Computed values

compound	symmetry	case	theory	remark	result	measured
Pt₂AgB	P2₁/m, no. 11	-	r2SCAN	-	lattice constant a 2.886 Å; lattice constant b 5.597 Å; lattice constant c 7.009 Å; density 15.25 g/cm³; mean distance to the nearest neighbour 2.333 Å; β of the conventional cell 101.8 °	-
LaAgPb	P6₃mc, no. 186	-	r2SCAN	-	lattice constant a 4.905 Å; lattice constant c 7.953 Å; density 9.098 g/cm³; mean distance to the nearest neighbour 3.021 Å; shortest distance between two atoms 2.912 Å	-
Ga₇PAs₄Sb₂	Imm2, no. 44	N_{As} defect (site 4 of 4), 1 of 8 replaced	r2SCAN	-	lattice constant a 4.028 Å; lattice constant b 4.027 Å; lattice constant c 39.58 Å; mean distance from the doped site to its 4 nearest neighbours 2.076 Å; change in volume per atom -4.532 %	-
ScInZnSe3	Cmcm	-	HSE06	-	lattice constant a 3.948 Å; lattice constant b 14.65 Å; lattice constant c 10.46 Å; density 5.075 g/cm³; mean distance to the nearest neighbour 2.642 Å; shortest distance between two atoms 2.427 Å	-
hexagonal BN	-	-	r²SCAN+rVV10	-	lattice constant a 2.501 Å; lattice constant c 6.526 Å	a = 2.51, c = 6.69 Å (hexagonal, graphite-like (B12))
Li2O	Pnma	Ag substituting for Li (3-fold site), 1 in 32	HSE06	-	lattice constant a 5.147 Å; lattice constant b 3.132 Å; lattice constant c 5.844 Å; mean distance from the doped site to its 3 nearest neighbours 2.294 Å; change in volume per atom 4.163 %	-
Ba₂CuO₃	Immm, no. 71	S_{O} defect (next to 2 Cu), 1 of 15 replaced	r2SCAN	-	lattice constant a 3.866 Å; lattice constant b 4.188 Å; lattice constant c 13.15 Å; mean distance from the doped site to its 2 nearest neighbours 2.269 Å; change in volume per atom 4.214 %	-
MgGa₂Se₂Te₂	C2, no. 5	Li_{Mg} defect, 1 of 5 replaced	r2SCAN	-	lattice constant a 8.242 Å; lattice constant b 11.32 Å; lattice constant c 5.897 Å; mean distance from the doped site to its 4 nearest neighbours 2.657 Å; change in volume per atom -0.528 %	-
MgLa₃Pt₂AuIn₂	Amm2, no. 38	-	r2SCAN	-	lattice constant a 4.159 Å; lattice constant b 13.53 Å; lattice constant c 7.775 Å	-
MnTeMoO₆	-	Cl_{O} defect (3-fold site) in a sheet, 1 of 24 replaced	PBEsol	not the ground state	lattice constant a 5.113 Å; lattice constant b 5.360 Å; height between the outermost atoms 7.899 Å; change in area per atom 2.599 %	-
Fe3O4	Fd-3m	-	PBEsol	-	lattice constant a 8.046 Å	a = 8.39 Å (spinel, 293 K)
La₂NiN₂	I4/mmm, no. 139	-	r2SCAN	-	lattice constant a 3.761 Å; lattice constant c 12.04 Å	-
Hf₂Zr₂C₃	P-1, no. 2	B_{C} defect (next to 3 Hf and 3 Zr), 1 of 12 replaced	r2SCAN	-	lattice constant a 3.325 Å; lattice constant b 5.711 Å; lattice constant c 5.756 Å; mean distance from the doped site to its 6 nearest neighbours 2.353 Å; change in volume per atom 0.863 %	-
Li2HfBr6	P-31m	-	HSE06+D3	-	lattice constant a 6.666 Å; lattice constant c 6.447 Å; density 4.497 g/cm³; mean distance to the nearest neighbour 2.630 Å; mean spacing of the layers 6.447 Å	-
InBP₂	P3m1, no. 156	Ga_{In} defect (site 1 of 2), 1 of 8 replaced	r2SCAN	-	lattice constant a 3.625 Å; lattice constant c 12.54 Å; mean distance from the doped site to its 4 nearest neighbours 2.283 Å; change in volume per atom -1.869 %	-
MgCdHg₂Te₄	P-42m, no. 111	Al_{Cd} defect, 1 of 4 replaced	r2SCAN	-	lattice constant a 6.559 Å; lattice constant c 6.518 Å; mean distance from the doped site to its 4 nearest neighbours 2.659 Å; change in volume per atom 0.149 %	-
Hg₂ZnSe₃	P3m1, no. 156	I_{Se} defect (next to 4 Hg), 1 of 12 replaced	r2SCAN	-	lattice constant a 4.261 Å; lattice constant c 10.74 Å; mean distance from the doped site to its 4 nearest neighbours 3.084 Å; change in volume per atom 3.615 %	-
BiSO	I4/mmm, no. 139	-	r2SCAN	-	lattice constant a 3.929 Å; lattice constant c 14.69 Å; density 7.529 g/cm³; mean distance to the nearest neighbour 2.249 Å; shortest distance between two atoms 2.068 Å	-
In₄AlN₅	I-4m2, no. 119	-	HSE06	-	lattice constant a 3.430 Å; lattice constant c 24.33 Å; density 6.456 g/cm³; mean distance to the nearest neighbour 2.085 Å; shortest distance between two atoms 1.947 Å	-
gamma-Si3N4	Fd-3m	Sb substituting for Si (4-fold site), 16.7% Sb	r2SCAN	-	lattice constant a 8.023 Å; mean distance from the doped site to its 4 nearest neighbours 2.004 Å; change in volume per atom 11.76 %	-
Bi₂S₂Se	Immm, no. 71	As_{Se} defect, 20% As doping	HSE06	doubtful: the cells may differ in a second way, such as a distortion that only some of them made, so their differences needn't come from the stated change	lattice constant a 4.173 Å; lattice constant b 5.601 Å; lattice constant c 13.07 Å; mean distance from the doped site to its 4 nearest neighbours 2.980 Å; change in volume per atom 2.029 %	-
TaMn2Ga	P4/mmm	Sc substituting for Ta, 1 in 8	r2SCAN	-	lattice constant a 4.057 Å; lattice constant c 3.390 Å; mean distance from the doped site to its 14 nearest neighbours 2.836 Å; change in volume per atom 1.676 %	-
stannite-type Cu₂ZnGeS₄	-	B_{Ge} defect, 1 of 4 replaced	r2SCAN	-	lattice constant a 5.209 Å; lattice constant c 10.56 Å; mean distance from the doped site to its 4 nearest neighbours 1.969 Å; change in volume per atom -3.296 %	-
Hf₂CoGe₂	P4/mbm, no. 127	-	r2SCAN	-	lattice constant a 6.234 Å; lattice constant c 4.185 Å; density 11.46 g/cm³; mean distance to the nearest neighbour 2.509 Å; shortest distance between two atoms 2.401 Å	-
Ba₅Co₅O₁₄	P-3m1, no. 164	-	r2SCAN	-	lattice constant a 5.645 Å; lattice constant c 11.86 Å	a = 5.645, c = 11.922 Å (X-ray and neutron diffraction)
EuGe2-type BaSi₂	-	Ca_{Ba} defect, 11.1% Ca doping	r2SCAN	-	lattice constant a 4.041 Å; lattice constant c 5.348 Å; mean distance from the doped site to its 6 nearest neighbours 3.256 Å; change in volume per atom -1.344 %	-
Cd₃Zn₂Se₂Te₃	Cm, no. 8	-	r2SCAN	-	lattice constant a 7.601 Å; lattice constant b 4.389 Å; lattice constant c 18.12 Å	-
Ba₂Au₅Ag₅	Pmmm, no. 47	Ca_{Ba} defect (next to 12 Ag and 6 Au), 1 of 4 replaced	r2SCAN	-	lattice constant a 4.628 Å; lattice constant b 5.684 Å; lattice constant c 10.02 Å; mean distance from the doped site to its 18 nearest neighbours 3.504 Å; change in volume per atom -2.138 %	-
LaTiPO	P4/nmm	Zr substituting for La, 1 in 8	r2SCAN	-	lattice constant a 4.054 Å; lattice constant c 8.885 Å; mean distance from the doped site to its 4 nearest neighbours 2.072 Å; change in volume per atom -3.306 %	-
ZnTe	F-43m	Ge substituting for Te, 1 in 16	r2SCAN	-	lattice constant a 6.086 Å; mean distance from the doped site to its 4 nearest neighbours 2.445 Å; change in volume per atom -1.361 %	-
Ge₅Si₇	Pm, no. 6	Sb_{Ge} defect (site 1 of 5), 1 of 10 replaced	r2SCAN	-	lattice constant a 5.549 Å; lattice constant b 3.951 Å; lattice constant c 11.79 Å; mean distance from the doped site to its 4 nearest neighbours 2.602 Å; change in volume per atom 1.735 %	-
La₂Cr₂C₃	C2/m, no. 12	Fe_{Cr} defect, 1 of 8 replaced	r2SCAN	-	lattice constant a 10.33 Å; lattice constant b 3.578 Å; lattice constant c 5.896 Å; mean distance from the doped site to its 4 nearest neighbours 1.930 Å; change in volume per atom -0.584 %	-